Compound  Space group  System  expt.  Functional  Calculated widest gap near the Fermi level [eV]  Calculated gap between filled and empty levels [eV]
GeSi11  P3m1  -  -  HSEsol  0.888  0.888
matlockite (PbFCl)  -  neutral V_Pb, 24-atom cell  undoped PbFCl (P4/nmm): band gap = 5.2 eV (single crystal, reflection spectroscopy)  LDA (VWN)  3.055  0.434
SnSi4C5  R3m, rhombohedral  -  -  PBE  0.787  0.787
SrCu2S2  I4/mmm, tetragonal  neutral H_i, 45-atom cell  -  LDA  0.210  0.000